Simulation summary

compound	symmetry	case	theory	average volume per atom [Å³ per atom]	expt.
KZnP	P63/mmc	-1% biaxial strain in the (0001) plane	revPBE	25.5	unstrained KZnP (P63/mmc): volume 24.48 Å³/atom (diffraction)
HgCd7S6Te2	P3m1	+2% biaxial strain in the (0001) plane	DFT-PBEsol	27.7	-